First-principles data

BaNb2P2O11 [R-3m] by DFT (PBEsol) => computed electronic band gap 1.73 eV [experimental value: band gap 3.55 eV (powder, UV/Vis spectroscopy)]
trigonal GeSi<sub>2</sub> [P-3m1], (0001)-plane biaxial strain: +2% by GFN1-xTB (tight binding) (remark: without LO-TO splitting) => highest Γ-point phonon frequency 414 1/cm
AlB5N6 [P-6m2] by PET-OMat-S (machine-learned potential) (remark: doubtful: it includes the strain energy of another functional's geometry) => formation energy from the elements -0.79 eV per atom
tetragonal Ca<sub>2</sub>TiSnO<sub>6</sub> [I4/m] by PET-OMat-S+D3(BJ) (machine-learned potential) => V/N 12.0 Å^3/atom
tetragonal NaBr<sub>2</sub>F [P4/mmm] by WC => V/N 23.8 Å^3/atom
WTiMoS6, sheet by optB86b-vdW => CBM depth below vacuum 5.95 eV
tetragonal CeLaCo<sub>2</sub>Si<sub>2</sub> [P4mm], (001)-plane biaxial strain: -0.5% by PET-OMat-S (machine-learned potential) => E(ε) − E(0) 0.503 meV/atom, average in-plane stress (σ<sub>xx</sub> + σ<sub>yy</sub>)/2 (tensile > 0) -0.800 GPa
shandite-type Co<sub>3</sub>Sn<sub>2</sub>S<sub>2</sub>, (11-20)-plane biaxial strain: -3% by DFT-LDA => V/N 14.2 Å^3/atom [experimental value: unstrained Co3Sn2S2 (R-3m): volume 15.54 Å³/atom (diffraction)]